| Formula | Space group | System | Functional | Remark | Result | experiment |
|---|---|---|---|---|---|---|
| cadmium zinc selenide (Cd3ZnSe4) | No. 7 | - | DFT (LDA) | - | hole effective mass (harmonic mean over directions) 0.130 m_0 | - |
| indium gallium selenide (InGaSe2) | No. 160 | - | PBE+D3(BJ) | - | frequency of the lowest Γ-point optical mode (negative values denote imaginary frequencies) 46.08 cm⁻¹ | - |
| Mg3Cu2O4Cl2 | No. 139 | at 6 GPa | revTPSS | - | calculated Eg 0.00 eV | - |
| Ge2PBr | - | nanosheet, +1.2% uniaxial strain along a shortest lattice vector | HSE06@PBE | - | calculated Eg 1.57 eV | - |
| strontium tin zirconium oxide (Sr2SnZrO6) | No. 123 | - | DFT-PBEsol | - | calculated Eg 2.65 eV | - |
| scandium copper gallium oxide (ScCu2GaO4) | No. 149 | - | DFT-PBEsol | - | ΔEf -1.89 eV per atom | - |
| Sn3CdO4 | - | sheet, on the lattice of Sn3ZnO4 | DFT-PBEsol | doubtful | ionization potential (IP) 5.35 eV | - |
| MnHfO3 | R3c | - | DFT-PBE | - | max. atomic spin moment ms 4.369 Bohr magnetons | - |
| hafnium zirconium sulfide (HfZrS4) | - | nanosheet, +1% biaxial strain in its plane | DFT (LDA) | - | electron affinity 5.46 eV | - |
| tetragonal ZrOS | No. 129 | -1.5% biaxial strain in the (001) plane | DFT-PBE | - | electron effective mass 0.42 m_0 | - |
| In2B5AlN8 | P3m1 | - | DFT-PBE | - | average volume per atom 8.7 Å^3/atom | - |
| TiCrB3 | Cmcm | - | SevenNet-0 (machine-learned potential) | - | frequency of the lowest Γ-point optical mode (negative values denote imaginary frequencies) 119.3 cm⁻¹ | - |
| zirconium titanium oxide (ZrTiO4) | No. 7 | on the lattice of HfZrO4 | SCAN | doubtful | electron effective mass 2.30 m_0 | - |
| SnSi3Ge4 | No. 115 | +1.6% uniaxial strain along [001], other dimensions held | DFT-r2SCAN | - | hole effective mass (harmonic mean over directions) 0.113 m_0; energy relative to the unstrained structure 2.387 meV/atom; uniaxial stress σ (positive in tension) 2.065 GPa | - |
| Pb8SSe7 | Amm2 | -1% uniaxial strain along [100] | rev-vdW-DF2 | doubtful | energy relative to the unstrained structure 1.265 meV/atom | - |
| NiCu3 | Cmme | - | DFT-PBEsol | - | ΔEf 0.05 eV per atom | - |
| cadmium zinc oxide (CdZnO2) | No. 160 | +2% uniaxial strain along [0001] | DFT-PBE | - | ⟨ε⊥⟩ -0.718 % | - |
| K4Ag2AsBi | No. 38 | - | TPSS | - | electron effective mass 0.27 m_0 | - |
| BiSbSe4 | No. 65 | - | MACE-MPA-0 (machine-learned potential) | - | ΔEf -0.02 eV per atom | - |
| barium lead tin oxide (BaPbSn2O6) | No. 25 | +2% biaxial strain in the (100) plane, other dimensions held | DFT-PBE | - | calculated Eg 0.23 eV | - |
| FeB-type HfSi | No. 62 | -2% biaxial strain in the (001) plane | PET-MAD-S 1.6 (machine-learned potential) | - | average volume per atom 16.4 Å^3/atom | unstrained HfSi (Pnma): volume 16.97 Å³/atom (diffraction) |
| β-H2CoO2 | - | -1.6% biaxial strain in the (0001) plane | rev-vdW-DF2 | - | average volume per atom 7.6 Å^3/atom | - |
| Y2GeHfO7 | No. 8 | - | DFT-r2SCAN | - | frequency of the lowest Γ-point optical mode (negative values denote imaginary frequencies) 99.59 cm⁻¹ | - |
| intermetallic LuVHg | No. 42 | -2% biaxial strain in the (010) plane | MACE-MPA-0 (machine-learned potential) | - | average volume per atom 20.4 Å^3/atom | - |
| In3GaAs2Sb2 | No. 160 | +0.5% uniaxial strain along [11-20] | DFT-PBE | - | cell parameter along the c axis 43.73 Å; volumetric mass density 5.322 g/cc; mean nearest-neighbour distance 2.690 Å; shortest Ga nearest-neighbour distance 2.686 Å; d_max from Ga to its first coordination shell 2.723 Å; ⟨ε⊥⟩ -0.147 % | - |
| SnSi5C6 | No. 156 | +1.6% uniaxial strain along [0001] | MACE-MPA-0+D3(BJ) (machine-learned potential) | - | energy relative to the unstrained structure 3.864 meV/atom; uniaxial stress σ (positive in tension) 6.823 GPa | - |
| gallium aluminum antimonide (GaAlSb2) | No. 12 | - | DFT-r2SCAN | without LO-TO splitting | top zone-centre optical mode 254 cm⁻¹ | - |
| niobium ruthenium aluminum carbide (Nb4RuAlC2) | No. 164 | - | DFT (LDA) | - | density of states within about 0.4 eV of the Fermi energy 0.485 states/eV per atom | - |
| lithium titanium selenide (LiTi2Se4) | No. 227 | - | DFT-PBEsol | - | volumetric mass density 4.766 g/cc; mean nearest-neighbour distance 2.448 Å; cell length a 10.53 Å; mean distance d_avg of the 4 nearest atoms from the Se site 2.523 Å | - |
| cubic BaFeO3 | No. 221 | no spin | revPBE | doubtful | density of states within about 0.4 eV of the Fermi energy 1.200 states/eV per atom | - |
| tin telluride (SnTe2) | No. 227 | +3% biaxial strain in the (001) plane | DFT (LDA) | - | average volume per atom 30.2 Å^3/atom | - |
| intermetallic W3MoIr2Cu2 | No. 6 | -1.5% biaxial strain in the (010) plane | DFT-PBEsol | - | average volume per atom 13.9 Å^3/atom | - |